First-principles data

tetragonal AgIn5S4Se4 (space group P-42m, no. 111), neutral V_In (next to 4 S), 28-atom cell, from the pure elements
functional: DFT-r2SCAN
defect formation energy: 4.3 eV

hexagonal YNi2Al3 (space group P6/mmm, no. 191)
functional: DFT-HSE06
density of states within about 0.4 eV of the Fermi level: 0.350 states/eV per atom

tetragonal Mg3ScNi4 (space group P4/mmm, no. 123)
functional: DFT-PBEsol
density of states within about 0.2 eV of the Fermi level: 0.592 states/eV per atom

rhombohedral KBiTe2 (space group R-3m, no. 166), (11-20) face, 6.8 Å film
functional: DFT-HSE06
ionization energy: 4.6 eV

hexagonal Hf3IrAl3Si2 (space group P-62m, no. 189)
functional: optB88-vdW
remark: doubtful: it includes the strain energy of another functional's geometry
energy of formation: -0.7 eV/atom

Zr8Sn3SiGe4 (space group Cm)
functional: DFT-PBEsol
theoretical band gap: 0.0 eV

orthorhombic CoPSe (space group Pca21, no. 29), (100) face, 11.0 Å film
functional: r²SCAN+rVV10
surface energy: 1.4 J/m2

Ti2Nb2C3 (space group C2/m), (001) surface, 5.3 Å film
functional: DFT-PBEsol
density of states within about 0.2 eV of the Fermi level: 0.853 states/eV per atom

tetragonal CaAgAsO4 (space group I-4, no. 82), K_Ca, 1 in 4
functional: MACE-MPA-0 (machine-learned potential)
substitution energy: 3.5 eV

CsAu2As (space group Cmcm)
functional: N12
volume: 34 Å³/atom

tetragonal Ba4CaZn (space group P4/mmm, no. 123)
functional: AM05
density of states within about 0.2 eV of the Fermi level: 1.225 states/eV per atom
elastic constant C11: 44.28 GPa
elastic constant C12: 5.75 GPa
elastic constant C13: 17.93 GPa
elastic constant C33: 22.99 GPa
elastic constant C44: 13.49 GPa

Y2Pd4Sn (space group R-3m)
functional: WC
density of states within about 0.2 eV of the Fermi level: 0.473 states/eV per atom

hexagonal Mg4PtPdGe2 (space group P-6m2, no. 187), (11-20) face, 10.9 Å film
functional: DFT-r2SCAN
remark: doubtful
density of states within about 0.2 eV of the Fermi level: 0.193 states/eV per atom

Mg2AgAlSe4 (space group I-42m), (100) surface, 5.9 Å film
functional: HSEsol
theoretical smallest direct gap: 2.267 eV

marcasite-type NiSe2 (space group Pnnm, no. 58), (001) face, 7.3 Å film
functional: DFT-r2SCAN
mean distance to the nearest neighbour: 2.316 Å
distance between the film's outermost nuclei: 5.530 Å
shortest distance between two atoms: 2.249 Å

tetragonal RuPt2Ni2Al5 (space group P4mm, no. 99), neutral V_Ni (14-fold site), 40-atom cell, from the pure elements
functional: DFT-r2SCAN
defect formation energy: 1.3 eV

Sc6MnAs2, film, in (10-10) orientation,, about 12 Å thick (on the ordered crystal's own axes), with Hf for the outermost Sc
functional: DFT-PBEsol
work function: 3.6 eV

L12 NbRu3, Al_Ru, 1 in 24
functional: optB88-vdW
remark: doubtful: it includes the strain energy of another functional's geometry
substitution energy: -1.0 eV

Ta2VO6 (space group P42/mnm), C substituting for O (site 1 of 2), 1 in 24
functional: r²SCAN+rVV10
remark: not the ground state
net spin moment of the cell: 10 μB
largest spin moment on one atom: 2.085 μB

orthorhombic Pt4Pd5Zn (space group Pmmm, no. 47)
functional: DFT-PBEsol
bulk modulus: 229 GPa

NaBaHgBi (space group F-43m)
functional: HISS+SOC
theoretical band gap: 0.7 eV

Zr3In2Al (space group P4/mmm), (110) surface, 4.4 Å film
functional: DFT-HSE06
work function: 3.7 eV

tetragonal PdCuAl2 (space group P4/mmm, no. 123)
functional: optB88-vdW
density of states within about 0.4 eV of the Fermi level: 0.207 states/eV per atom

stannite Cu2CdSnTe4, Mn_Cd, 1 in 4
functional: r²SCAN+rVV10
net spin moment of the cell: 4.999 μB
largest spin moment on one atom: 4.462 μB

trigonal KCrOsO6 (space group P312, no. 149)
functional: MACE-MPA-0 (machine-learned potential)
remark: not the ground state
bulk modulus: 46 GPa

tetragonal Mg2CdZn2S5 (space group I-4m2, no. 119)
functional: MACE-MPA-0 (machine-learned potential)
energy of formation: -1.0 eV/atom

tetragonal La2PtN2 (space group I4/mmm, no. 139), (110) face, 10.5 Å film
functional: HSE12+SOC
remark: doubtful: it includes the strain energy of another functional's geometry
surface energy: 0.8 J/m2

monoclinic MgS (space group Cm, no. 8)
functional: DFT-HSE06
hole mass (harmonic mean over directions): 0.738 m_e

ScIrGa (space group Pnma)
functional: PET-OMat-S (machine-learned potential)
volume: 17 Å³/atom

K4ThO4 (space group C2/m)
functional: DFT (LDA)
theoretical widest gap near the Fermi level: 1.319 eV
theoretical gap between filled and empty levels: 1.319 eV

orthorhombic AlAsO4 (space group Cmmm, no. 65)
functional: DFT-HSE06
mean electron mass: 0.33 m_e

CaIrO3-type MgGeO3, Sn_Mg, 1 in 6
functional: DFT-HSE06
theoretical widest gap near the Fermi level: 2.308 eV
theoretical gap between filled and empty levels: 1.723 eV
lab value: undoped MgGeO3 (Pbca): optical gap 5.68 eV (polycrystal, 295 K, diffuse reflectance)